We ran r²SCAN on ordered InP0.875As0.125 (No. 146) (-3.6% strain applied along the [0001] axis) and found that its lattice parameter a is 10.37 Å, its unit-cell edge length c is 12.10 Å, its ρ is 5.354 g/cm3, its mean nearest-neighbor separation is 2.533 Å, its distance from arsenic to the closest atom in its first coordination shell is 2.583 Å and its maximum first-shell As–neighbour separation r_max is 2.676 Å.

We ran PBE on ordered Sc0.25In0.5Ga0.25N (No. 65) (+1.2% biaxial strain parallel to (001)) and found that its lattice parameter a is 6.537 Å, its unit-cell parameter b is 13.09 Å, its unit-cell edge length c is 4.554 Å, its ρ is 6.825 g/cm3, its mean nearest-neighbor separation is 2.238 Å and its distance from indium to the closest atom in its first coordination shell is 2.277 Å.

We ran PBE on ordered Mg0.4Cd0.6Se0.2Te0.8 (No. 8) and found that its lattice parameter a is 23.85 Å, its unit-cell parameter b is 4.590 Å, its unit-cell edge length c is 6.445 Å, its ρ is 4.767 g/cm3, its mean nearest-neighbor separation is 2.762 Å and its cell angle beta (conventional cell) is 105.7 °.

When Pd3Ni3GeSi2 (No. 174) is calculated with PBEsol, the lattice parameter a is 6.150 Å, the unit-cell edge length c is 3.463 Å, the ρ is 9.139 g/cm3, the mean nearest-neighbor separation is 2.368 Å, the distance from nickel to the closest atom in its first coordination shell is 2.317 Å and the maximum first-shell Ni–neighbour separation r_max is 2.349 Å.

When hollandite KRu4O8 (-0.5% strain applied along the [001] axis) is calculated with PBE, the lattice parameter a is 9.959 Å, the unit-cell edge length c is 3.149 Å, the ρ is 6.076 g/cm3, the mean nearest-neighbor separation is 2.042 Å, the distance from ruthenium to the closest atom in its first coordination shell is 1.935 Å and the maximum first-shell Ru–neighbour separation r_max is 2.057 Å. In experiments on unstrained KRu4O8 (I4/m), a = 9.885, c = 3.127 Å (diffraction).

When WTi3CN3 (No. 156) (+1% strain applied along the [11-20] axis) is calculated with PBE, the lattice parameter a is 2.934 Å, the unit-cell edge length c is 10.95 Å, the ρ is 7.717 g/cm3, the mean nearest-neighbor separation is 2.135 Å, the distance from carbon to the closest atom in its first coordination shell is 2.107 Å and the maximum first-shell C–neighbour separation r_max is 2.192 Å.

We ran PBEsol on ordered K0.5Li0.5TaO3 (No. 155) (under 4.5 GPa) and found that its lattice parameter a is 5.423 Å, its unit-cell edge length c is 13.65 Å, its ρ is 7.219 g/cm3, its mean nearest-neighbor separation is 2.047 Å, its distance from oxygen to the closest atom in its first coordination shell is 1.959 Å and its maximum first-shell O–neighbour separation r_max is 1.992 Å.

When Pb2SbVO6 (No. 38) is calculated with PBEsol, the lattice parameter a is 8.066 Å, the unit-cell parameter b is 5.626 Å, the unit-cell edge length c is 5.681 Å, the ρ is 8.799 g/cm3, the mean nearest-neighbor separation is 2.064 Å and the distance from oxygen to the closest atom in its first coordination shell is 1.928 Å.

We ran PBE+D3(BJ) on ordered PtS0.25SeTe0.75 (No. 156) (-1.5% biaxial strain parallel to (0001)) and found that its lattice parameter a is 3.802 Å, its unit-cell edge length c is 19.81 Å, its ρ is 10.12 g/cm3, its mean nearest-neighbor separation is 2.565 Å, its distance from tellurium to the closest atom in its first coordination shell is 2.628 Å and its maximum first-shell Te–neighbour separation r_max is 2.657 Å.

When ordered W0.5Mo0.5Ge0.75Si1.25 (No. 6) is calculated with PBEsol, the lattice parameter a is 4.592 Å, the unit-cell parameter b is 4.584 Å, the unit-cell edge length c is 7.944 Å, the ρ is 9.114 g/cm3, the mean nearest-neighbor separation is 2.601 Å and the cell angle beta (conventional cell) is 90.15 °.

We ran r²SCAN on ordered BeTe0.25Se0.75 (No. 215) and found that its lattice parameter a is 5.296 Å, its ρ is 4.477 g/cm3 and its mean nearest-neighbor separation is 2.280 Å.

We ran PBE+D3(BJ) on ordered HfS0.5Se0.5Te (No. 8) (-3% biaxial strain parallel to (100)) and found that its lattice parameter a is 26.59 Å, its unit-cell parameter b is 3.649 Å, its unit-cell edge length c is 6.329 Å, its ρ is 8.006 g/cm3, its mean nearest-neighbor separation is 2.651 Å and its distance from hafnium to the closest atom in its first coordination shell is 2.502 Å.

We ran PBEsol on SnGe3Si8 (No. 156) and found that its lattice parameter a is 3.930 Å, its unit-cell edge length c is 19.54 Å, its ρ is 3.567 g/cm3, its mean nearest-neighbor separation is 2.394 Å, its distance from silicon to the closest atom in its first coordination shell is 2.351 Å and its maximum first-shell Si–neighbour separation r_max is 2.590 Å.

We ran PBE on ordered ZnS0.5Te0.5 (No. 156) (under 0.5 GPa) and found that its lattice parameter a is 4.099 Å, its unit-cell edge length c is 6.736 Å, its ρ is 4.921 g/cm3, its mean nearest-neighbor separation is 2.436 Å, its distance from sulfur to the closest atom in its first coordination shell is 2.346 Å and its maximum first-shell S–neighbour separation r_max is 2.458 Å.

We ran PBEsol on In3Ag5O4 (No. 12) (under 12 GPa) and found that its lattice parameter a is 9.630 Å, its unit-cell parameter b is 6.049 Å, its unit-cell edge length c is 7.412 Å, its ρ is 8.143 g/cm3, its mean nearest-neighbor separation is 2.203 Å and its distance from oxygen to the closest atom in its first coordination shell is 2.063 Å.

When ordered In0.5Ga0.5S (No. 187) is calculated with PBE+D3(BJ), the lattice parameter a is 3.730 Å, the unit-cell edge length c is 15.86 Å, the ρ is 4.321 g/cm3, the mean nearest-neighbor separation is 2.442 Å, the distance from sulfur to the closest atom in its first coordination shell is 2.382 Å and the maximum first-shell S–neighbour separation r_max is 2.501 Å.

We ran PBEsol on Co3Pd4Ni3 (No. 8) (-2.4% strain applied along the [100] axis) and found that its lattice parameter a is 15.43 Å, its unit-cell parameter b is 2.634 Å, its unit-cell edge length c is 6.191 Å, its ρ is 10.58 g/cm3, its mean nearest-neighbor separation is 2.479 Å and its distance from nickel to the closest atom in its first coordination shell is 2.418 Å.

We ran PBE on Zr3Co8Al (No. 160) (-3.6% strain applied along the [0001] axis) and found that its lattice parameter a is 4.891 Å, its unit-cell edge length c is 22.88 Å, its ρ is 8.117 g/cm3, its mean nearest-neighbor separation is 2.482 Å, its distance from cobalt to the closest atom in its first coordination shell is 2.348 Å and its maximum first-shell Co–neighbour separation r_max is 2.886 Å.

We ran PBE on Ag9InSn2 (No. 187) and found that its lattice parameter a is 3.097 Å, its unit-cell edge length c is 28.81 Å, its ρ is 9.180 g/cm3, its mean nearest-neighbor separation is 2.947 Å, its distance from silver to the closest atom in its first coordination shell is 2.906 Å and its maximum first-shell Ag–neighbour separation r_max is 3.119 Å.

We ran r²SCAN on Hf2ZrO6 (P-3m1) (at 15 GPa) and found that its lattice parameter a is 3.514 Å, its unit-cell edge length c is 8.607 Å, its ρ is 9.816 g/cm3, its mean nearest-neighbor separation is 2.143 Å, its distance from zirconium to the closest atom in its first coordination shell is 2.159 Å and its maximum first-shell Zr–neighbour separation r_max is 2.175 Å.

When corundum vanadium trioxide (-1.2% strain applied along the [0001] axis) is calculated with PBEsol, the lattice parameter a is 4.797 Å, the unit-cell edge length c is 14.06 Å, the ρ is 5.330 g/cm3, the mean nearest-neighbor separation is 1.944 Å, the distance from oxygen to the closest atom in its first coordination shell is 1.944 Å and the maximum first-shell O–neighbour separation r_max is 2.011 Å. When unstrained V2O3 (corundum, R-3c) is measured, the density is 4.87 g/cm³ (given as specific gravity). When unstrained V2O3 (karelianite, R-3c) is measured, a = 4.954, c = 14.008 Å.

We ran r²SCAN on Ti8Al4CN3 (No. 164) (+2% biaxial strain parallel to (0001)) and found that its lattice parameter a is 3.061 Å, its unit-cell edge length c is 26.95 Å, its ρ is 4.139 g/cm3, its mean nearest-neighbor separation is 2.286 Å, its distance from carbon to the closest atom in its first coordination shell is 2.109 Å and its maximum first-shell C–neighbour separation r_max is 2.109 Å.

We ran PBE on Cu2OSe (No. 115) and found that its lattice parameter a is 3.252 Å, its unit-cell edge length c is 5.887 Å, its ρ is 5.921 g/cm3, its mean nearest-neighbor separation is 2.104 Å, its distance from copper to the closest atom in its first coordination shell is 2.003 Å and its maximum first-shell Cu–neighbour separation r_max is 2.003 Å.

When molybdenum monocarbide (No. 156) (+3% biaxial strain parallel to (0001)) is calculated with LDA, the lattice parameter a is 3.610 Å, the unit-cell edge length c is 20.93 Å, the ρ is 7.590 g/cm3, the mean nearest-neighbor separation is 2.059 Å, the distance from carbon to the closest atom in its first coordination shell is 2.021 Å and the maximum first-shell C–neighbour separation r_max is 2.174 Å. Measurements on unstrained MoC (phase not stated) find a density of 8.5 g/cm³ (pycnometry).

We ran PBEsol on Ru5Cu3 (Im-3m) (at 4 GPa) and found that its lattice parameter a is 5.880 Å, its ρ is 11.37 g/cm3, its mean nearest-neighbor separation is 2.546 Å, its distance from ruthenium to the closest atom in its first coordination shell is 2.546 Å, its maximum first-shell Ru–neighbour separation r_max is 2.546 Å and its volumetric change is -1.490 %.

When Ag2FeAs2O7 (No. 74) is calculated with PBE+U, the lattice parameter a is 8.612 Å, the unit-cell parameter b is 14.86 Å and the unit-cell edge length c is 6.128 Å.

When NbWCN (No. 25) is calculated with PBE, the lattice parameter a is 2.863 Å, the unit-cell parameter b is 2.947 Å, the unit-cell edge length c is 5.119 Å, the ρ is 11.64 g/cm3, the mean nearest-neighbor separation is 2.198 Å and the distance from niobium to the closest atom in its first coordination shell is 2.247 Å.

When ordered Sc0.8Al0.2N (No. 71) (+3% biaxial strain parallel to (001)) is calculated with r²SCAN, the lattice parameter a is 3.207 Å, the unit-cell parameter b is 4.593 Å, the unit-cell edge length c is 15.39 Å, the ρ is 4.055 g/cm3, the mean nearest-neighbor separation is 2.200 Å and the distance from aluminum to the closest atom in its first coordination shell is 2.145 Å.

We ran PBEsol on ordered In0.25Sc0.5Al0.25N (No. 115) (-0.75% biaxial strain parallel to (001)) and found that its lattice parameter a is 3.370 Å, its unit-cell edge length c is 9.491 Å, its ρ is 4.432 g/cm3, its mean nearest-neighbor separation is 2.036 Å, its distance from indium to the closest atom in its first coordination shell is 2.148 Å and its maximum first-shell In–neighbour separation r_max is 2.148 Å.

We ran PBEsol on Na2H6SeSO10 (No. 1) and found that its lattice parameter a is 5.541 Å, its unit-cell parameter b is 5.564 Å, its unit-cell edge length c is 8.043 Å, its ρ is 2.392 g/cm3 and its mean nearest-neighbor separation is 1.355 Å.

When TaWC2 (No. 166) (-4.5% biaxial strain parallel to (10-10)) is calculated with PBE, the lattice parameter a is 3.197 Å, the unit-cell edge length c is 14.62 Å, the ρ is 15.67 g/cm3, the mean nearest-neighbor separation is 2.156 Å, the distance from tungsten to the closest atom in its first coordination shell is 2.151 Å and the maximum first-shell W–neighbour separation r_max is 2.206 Å.

When C15 TaV2 (No. 227) (-1.6% strain applied along the [111] axis) is calculated with PBEsol, the lattice parameter a is 7.047 Å, the ρ is 10.74 g/cm3, the mean nearest-neighbor separation is 2.612 Å, the distance from tantalum to the closest atom in its first coordination shell is 2.891 Å, the maximum first-shell Ta–neighbour separation r_max is 3.065 Å and the average transverse strain is 0.682 %. When unstrained TaV2 (Fd-3m) is measured, a = 7.16 Å (diffraction).